Formula, Symmetry, Functional, Result, measured
ordered GeTe₀.₂₅Se₁.₇₅, P3m1, MACE-MPA-0 (machine-learned potential), shear modulus (Hill average) 8.47 GPa; Young's modulus (Hill average) 22.65 GPa; highest zone-centre vibration of the computed cell 215.4 cm⁻¹; Poisson's ratio (Hill average) 0.337; longitudinal speed of sound in a polycrystal 2.526 km/s; transverse speed of sound in a polycrystal 1.252 km/s, -
Cd4MgTe5, Imm2, PET-MAD-S 1.6 (machine-learned potential), shear modulus (Hill average) 10.52 GPa; Young's modulus (Hill average) 28.85 GPa; Poisson's ratio (Hill average) 0.370; longitudinal speed of sound in a polycrystal 3.107 km/s; transverse speed of sound in a polycrystal 1.410 km/s; elastic Debye temperature 144.8 K, -
GaNbO₄, I4̄, PET-MAD-S 1.6 (machine-learned potential), shear modulus (Hill average) 10.77 GPa; Young's modulus (Hill average) 23.83 GPa; energy relative to the C2/m structure 116.3 meV/atom; Poisson's ratio (Hill average) 0.107; longitudinal speed of sound in a polycrystal 3.019 km/s; transverse speed of sound in a polycrystal 2.003 km/s, -
ZrNbMoN3, P-3m1, SevenNet-l3i5 (machine-learned potential), shear modulus (Hill average) 99.43 GPa; Young's modulus (Hill average) 267.5 GPa; elastic constant C11 406.6 GPa; elastic constant C12 205.8 GPa; elastic constant C13 216.5 GPa; elastic constant C33 515.2 GPa, -
LiTaRuSi, F-43m, PET-OMat-S (machine-learned potential), shear modulus (Hill average) 100.9 GPa; Young's modulus (Hill average) 256.1 GPa; elastic constant C11 271.0 GPa; elastic constant C12 141.9 GPa; elastic constant C44 136.2 GPa; Poisson's ratio (Hill average) 0.269, -
Sr4PbO5, I4, GGA-PBEsol, shear modulus (Hill average) 51.69 GPa; Young's modulus (Hill average) 130.1 GPa; elastic constant C11 170.0 GPa; elastic constant C12 56.14 GPa; elastic constant C13 50.32 GPa, -
In5As4Sb, Imm2, PET-OMAD-S (machine-learned potential), shear modulus (Hill average) 23.45 GPa; Young's modulus (Hill average) 60.81 GPa; Poisson's ratio (Hill average) 0.296; Vickers hardness (empirical estimate) 3.541 GPa; longitudinal speed of sound in a polycrystal 3.799 km/s; transverse speed of sound in a polycrystal 2.043 km/s, -
CuInSe2, P3m1, r2SCAN meta-GGA, shear modulus (Hill average) 19.59 GPa; Young's modulus (Hill average) 52.73 GPa; energy relative to the I-42d structure 68.14 meV/atom; Poisson's ratio (Hill average) 0.346; longitudinal speed of sound in a polycrystal 3.830 km/s; transverse speed of sound in a polycrystal 1.859 km/s, "CuInSe2 (I-42d): shear modulus 21.81 GPa (polycrystal, 295 K, from pulse-echo speeds of sound), Young's modulus 58.94 GPa (polycrystal, 295 K, from pulse-echo speeds of sound), Poisson's ratio 0.35 (polycrystal, 295 K, from pulse-echo speeds of sound), longitudinal speed of sound 4.143 km/s (polycrystal, 295 K, ultrasonic pulse-echo), transverse speed of sound 1.982 km/s (polycrystal, 295 K, ultrasonic pulse-echo)"
ordered Mg₀.₅Cd₀.₂₅Zn₀.₂₅Te, Amm2, PET-OMAD-S (machine-learned potential), shear modulus (Hill average) 13.61 GPa; Young's modulus (Hill average) 36.53 GPa; Poisson's ratio (Hill average) 0.342; longitudinal speed of sound in a polycrystal 3.456 km/s; transverse speed of sound in a polycrystal 1.692 km/s; elastic Debye temperature 177.9 K, -
TiNi4Au, F-43m, PET-OMat-S (machine-learned potential), shear modulus (Hill average) 90.70 GPa; Young's modulus (Hill average) 233.9 GPa; elastic constant C11 286.6 GPa; elastic constant C12 134.4 GPa; elastic constant C44 102.0 GPa; Poisson's ratio (Hill average) 0.289, -
Cu₂In₄SbAsTe₄, C222, GGA-PBEsol, shear modulus (Hill average) 21.26 GPa; Young's modulus (Hill average) 55.84 GPa; Poisson's ratio (Hill average) 0.314; longitudinal speed of sound in a polycrystal 3.633 km/s; transverse speed of sound in a polycrystal 1.893 km/s; elastic Debye temperature 202.6 K, -
In2B3As2Sb3, Imm2, PET-MAD-S 1.6 (machine-learned potential), shear modulus (Hill average) 36.90 GPa; Young's modulus (Hill average) 94.65 GPa; Poisson's ratio (Hill average) 0.282; Vickers hardness (empirical estimate) 5.572 GPa; longitudinal speed of sound in a polycrystal 4.527 km/s; transverse speed of sound in a polycrystal 2.493 km/s, -